Calculated properties

formula & symmetry & system & functional & remark & result & measured \\
\hline
Al$_{2}$BLa & P6$_{2}$22 & uniaxially strained by +1% along [11$\bar{2}$0] & DFT (PBE) & - & density of states within about 0.4 eV of the Fermi level 0.484 states/eV per atom; energy relative to the unstrained cell 0.573 meV/atom; uniaxial stress, positive in tension 1.060 GPa & - \\
LaLiNb$_{2}$O$_{7}$ & I$\bar{4}$m2 & - & AM05 & - & hole mass (harmonic mean over directions) 1.488 m_e & - \\
Ag$_{3}$CSc & Pm$\bar{3}$m & - & DFT (PBE) & - & energy of formation 0.57 eV/atom & - \\
Si$_{3}$Sn$_{2}$ & Cm & +2% (001) biaxial strain, out-of-plane dimension fixed & DFT-LDA & - & calculated smallest direct gap 0.276 eV & - \\
Mo$_{4}$S$_{7}$Se & Pm & uniaxially strained by +2.25% along [010] & PBE+D3(BJ) & - & lattice constant a 5.448 Å; lattice constant b 3.235 Å; lattice constant c 12.14 Å; density 5.335 g/cm³; mean distance to the nearest neighbour 2.403 Å; shortest distance from Se to its first shell of neighbours 2.516 Å & - \\
L10 FeNi & P4/mmm & - & DFT (PBEsol) & - & lattice constant a 2.468 Å; lattice constant c 3.534 Å; density 8.835 g/cm³; mean distance to the nearest neighbour 2.468 Å & a = 2.533, c = 3.582 Å (tetrataenite, tetraauricupride type, primitive tetragonal cell, Z=1); FeNi (tetrataenite, P4/mmm): density = 8.28 g/cm³ \\
tetragonal barium titanium oxide & - & +3% (100) biaxial strain, out-of-plane dimension fixed & DFT (PBEsol) & without LO-TO splitting & top optical phonon 571 cm-1 & unstrained BaTiO3 (P4mm): highest zone-centre phonon = 515 cm⁻¹ (single crystal, Raman) \\
Hf3CN2 & C2/m & - & PET-MAD-S 1.6 (machine-learned potential) & - & energy of formation -1.71 eV/atom & - \\
FHg$_{2}$P & R3m & at a pressure of 6 GPa & MACE-MPA-0 (machine-learned potential) & - & volume 17.8 Å³/atom & - \\
α-GeTe & R3m & +1.5% uniaxial strain along [11-20] & SCAN & - & volume 26.6 Å³/atom & unstrained GeTe (Fm-3m): volume = 27.16 Å³/atom (diffraction) \\
MoTe$_{8}$W$_{3}$ & P$\bar{6}$m2 & - & rev-vdW-DF2 & - & calculated smallest direct gap 0.853 eV & - \\
Al$_{8}$As$_{7}$Sb & Pm & under biaxial strain of +1% in the (001) plane & HSE06@PBE & - & calculated smallest direct gap 1.903 eV & - \\